Simulation summary

PBEsol run on ordered W0.25Mo0.75C (space group P63/mmc), -2.4% equibiaxial strain in (0001) finished: average volume per atom = 10 Å^3/atom
PBE run on NiTi (space group P21/m), -4.5% biaxial strain in the (010) plane, other dimensions held (remark: without LO-TO splitting) finished: highest optical phonon frequency at Γ = 297 cm-1
BLYP+D3 run on ordered Mg0.4Zn0.6O (space group R3m) finished: calculated lowest direct bandgap = 1.502 eV [measured: Mg0.4Zn0.6O (alloy, wurtzite, P63mc): optical gap 4.35 eV (film, 298 K, direct-gap plot, excitonic edge, barrier layer, optical transmittance)]
PBE run on SiGe (space group P-6m2), -0.8% biaxial strain in the (0001) plane finished: calculated lowest direct bandgap = 0.646 eV
PBEsol run on cobalt palladium nickel germanide (CoPdNi2Ge4) (space group Pm), -3.6% equibiaxial strain in (001) finished: density of states N(E) averaged over approximately EF ± 0.2 eV = 0.337 states/eV per atom, E(ε) − E(0) = 27.77 meV atom⁻¹, mean in-plane stress σ∥ (positive = tensile) = -9.125 GPa
PBE0 run on copper gallium aluminum oxide (Cu2GaAlO4) (space group P-3m1), +2% equibiaxial strain in (0001) finished: calculated bandgap = 3.3 eV [measured: unstrained CuAl0.5Ga0.5O2 (alloy, R-3m): band gap 2.84 eV (optical absorption)]
SevenNet-l3i5 (machine-learned potential) run on scandium gallium aluminum oxide (Sc2GaAlO6) (space group P-6m2), -1% equibiaxial strain in (0001) finished: E(ε) − E(0) = 2.081 meV atom⁻¹, mean in-plane stress σ∥ (positive = tensile) = -3.103 GPa
r²SCAN run on ordered GaSe0.75S0.25, isolated sheet finished: average nearest-neighbour interatomic distance = 2.413 Å, geometric thickness (center to center of the outermost atoms) = 4.798 Å, a-axis length = 3.723 Å, length of lattice vector b = 6.447 Å, average distance from the Ga site to its 4 nearest neighbors = 2.434 Å
PBE run on RhCo2 intermetallic (space group P-6m2), +1% uniaxial deformation along [0001] finished: calculated bandgap = 0.0 eV
r²SCAN run on ordered Zr0.25Ti0.75O2 (space group P-4m2), -1.2% equibiaxial strain in (110) finished: average volume per atom = 12 Å^3/atom
PET-MAD-S 1.6 (machine-learned potential) run on Bi2 Ge1 Te4 (space group I-4m2) finished: average volume per atom = 34 Å^3/atom [measured: Bi2 Ge1 Te4 (R-3m): volume 29.61 Å³/atom (diffraction)]
GFN1-xTB (tight binding) run on V4HfCN4 (space group R3m) (remark: doubtful: it relaxed to a cell whose proportions differ from the given one's by over 8%) finished: stiffness matrix element C44 = 88.38 GPa, Voigt-Reuss-Hill Poisson ratio ν_VRH = 0.289, isotropic aggregate VP = 6.099 km/s, polycrystalline shear wave velocity = 3.321 km/s, elastic Debye temperature θD = 537.1 K